Cd2SeTe in P3m1 by PET-OMat-S (machine-learned potential) => Voigt–Reuss–Hill shear modulus 13.71 GPa, polycrystalline Young's modulus (Hill) 36.78 GPa, C<sub>11</sub> 58.18 GPa, C<sub>12</sub> 31.64 GPa, C<sub>13</sub> 25.69 GPa, C<sub>33</sub> 65.39 GPa
TiSi<sub>2</sub>C<sub>3</sub> in I-4m2, -2% (001) biaxial strain by LDA (VWN) => computed min. direct gap 0.763 eV
CuAu-ordered In<sub>0.5</sub>Ga<sub>0.5</sub>Sb, -1% (001) biaxial strain by PBEsol => V/N 31.2 Å³/atom
ordered Ba<sub>0.5</sub>Sr<sub>0.5</sub>Hf<sub>0.5</sub>Ti<sub>0.5</sub>O<sub>3</sub> in Pmm2 by LDA (remark: without LO-TO splitting) => highest optical phonon frequency at Γ 817 1/cm
AlBN<sub>2</sub> in P3m1, pressurized to 5 GPa by PBE (remark: doubtful) => conduction-band effective mass 0.79 m₀
ordered Cd<sub>0.25</sub>Zn<sub>0.75</sub>S<sub>0.875</sub>Se<sub>0.125</sub> in Cm by LAK => computed min. direct gap 2.465 eV
ordered ZrGe<sub>0.5</sub>Si<sub>0.5</sub>S in P-4m2, -0.8% (001) biaxial strain by PBEsol => strain-induced change in total energy 2.112 meV per atom, average in-plane stress (σ<sub>xx</sub> + σ<sub>yy</sub>)/2 (tensile > 0) -2.479 GPa
AlF3 in Pm-3m, -2% biaxial strain in the (001) plane by GW (G0W0 from PBEsol) => computed min. direct gap 13.39 eV [measured: unstrained AlF3 (R-3c): band gap 11.0 eV (approximate value)]
rock-salt RbF, -3% (110) biaxial strain, out-of-plane dimension fixed by HSE06@PBE => computed VBM–CBM gap 7.75 eV [measured: unstrained RbF (rock salt, Fm-3m): band gap 10.3 eV (mostly low-temperature values)]
ordered CdSe<sub>0.8</sub>Te<sub>0.2</sub> in I-4m2 by mBJ => conduction-band effective mass 0.16 m₀
ordered Cd<sub>0.5</sub>Hg<sub>0.5</sub>S<sub>0.5</sub>Se<sub>0.5</sub> in P3m1 by RPBE => E<sub>form</sub> -0.46 eV per atom
ordered MoS<sub>0.5</sub>Se<sub>1.5</sub> in P3m1, -1% (0001) biaxial strain by r2SCAN+D3(BJ) => relative change in the (0001) interplanar spacing 0.459 %
GeInSb<sub>3</sub>Te<sub>7</sub> in P3m1 by PBEsol => computed VBM–CBM gap 0.00 eV
Mn<sub>3</sub>NiN in P4/mmm, [110] axis strained uniaxially by +1% by PBEsol => magnetic moment per atom 0.92 μ_B/atom
ordered Ba<sub>0.5</sub>Ca<sub>0.5</sub>TiO<sub>3</sub> in P4/mmm by LDA => computed min. direct gap 2.103 eV
PbZrO2Se in P4/mmm, at 5 GPa by LDA => harmonic mean of the directional hole effective masses 0.138 m₀
HfTi<sub>2</sub>V<sub>3</sub>N<sub>6</sub> in C2/m, +2% axial strain along [001] at fixed cross-section by PBEsol => electronic DOS in a window of about ±0.4 eV centered on the Fermi energy 0.560 states/eV per atom, strain-induced change in total energy 5.993 meV per atom, uniaxial normal stress (compression negative) 9.921 GPa
MgLaScO<sub>4</sub> in I4mm by WC => computed VBM–CBM gap 2.74 eV
SrO<sub>2</sub> in I4/mmm by rSCAN => harmonic mean of the directional hole effective masses 2.382 m₀
MgZnSnSe<sub>4</sub> in Aem2 by PBEsol => harmonic mean of the directional hole effective masses 0.390 m₀, energy relative to the ordered I-4 structure 0.160 meV per atom
TiNbSi<sub>4</sub> in F222, +1.6% axial strain along [100] at fixed cross-section by PBEsol => average nearest-neighbor distance 2.545 Å, minimum first-shell coordination distance d<sub>min</sub> of Si 2.528 Å, maximum distance from Si to its first-shell neighbors 3.243 Å
NaFeO2 in R-3m, spins alternating (10-11) planes by LDA (remark: doubtful) => electronic DOS in a window of about ±0.4 eV centered on the Fermi energy 0.713 states/eV per atom
ordered GaTe<sub>0.25</sub>Se<sub>0.75</sub> in P3m1, [11-20] axis strained uniaxially by +2.4% by r2SCAN+rVV10 => strain-induced change in total energy 3.741 meV per atom, uniaxial normal stress (compression negative) 1.957 GPa
diamond cubic Pb by MACE-MPA-0 (machine-learned potential) => V/N 42.5 Å³/atom [measured: Pb (Fm-3m): volume 30.33 Å³/atom (diffraction)]
Al3Cu3MoW in Pmm2, orthorhombic, +0.8% uniaxial strain along [100] by PBE => lattice parameter along the a axis 3.729 Å, lattice constant b 3.684 Å, c-axis lattice parameter 8.215 Å, density ρ 8.113 g/cm3, average nearest-neighbor distance 2.621 Å, minimum first-shell coordination distance d<sub>min</sub> of Al 2.621 Å
hexagonal CsCdBr<sub>3</sub> by r²SCAN => computed VBM–CBM gap 3.59 eV [measured: optical gap 4.1 eV (experimental value quoted from earlier work)]
SiC in P3m1 by GFN1-xTB (tight binding) (remark: doubtful: it relaxed to a cell whose proportions differ from the given one's by over 8%) => electronic DOS in a window of about ±0.2 eV centered on the Fermi energy 0.204 states/eV per atom
Ru<sub>3</sub>Co<sub>5</sub> in Pmm2, +1.5% (010) biaxial strain by LDA => lattice parameter along the a axis 3.572 Å, lattice constant b 4.991 Å, c-axis lattice parameter 5.057 Å, density ρ 11.01 g/cm3, average nearest-neighbor distance 2.443 Å, minimum first-shell coordination distance d<sub>min</sub> of Co 2.430 Å
HfNbC2 in P4/mmm by r²SCAN => electronic DOS in a window of about ±0.4 eV centered on the Fermi energy 0.280 states/eV per atom
YScSi<sub>2</sub>O<sub>7</sub> in C2, [100] axis strained uniaxially by +2% by PET-MAD-S 1.6 (machine-learned potential) => V/N 12.2 Å³/atom
In<sub>3</sub>PSb<sub>2</sub> in Imm2, [100] axis strained uniaxially by +0.75% by MACE-MPA-0 (machine-learned potential) => strain-induced change in total energy 0.315 meV per atom, uniaxial normal stress (compression negative) 0.411 GPa
CrPbO<sub>4</sub> in Cmmm, fixed CrSnO<sub>4</sub> cell by PBEsol => magnetic moment per atom 0.33 μ_B/atom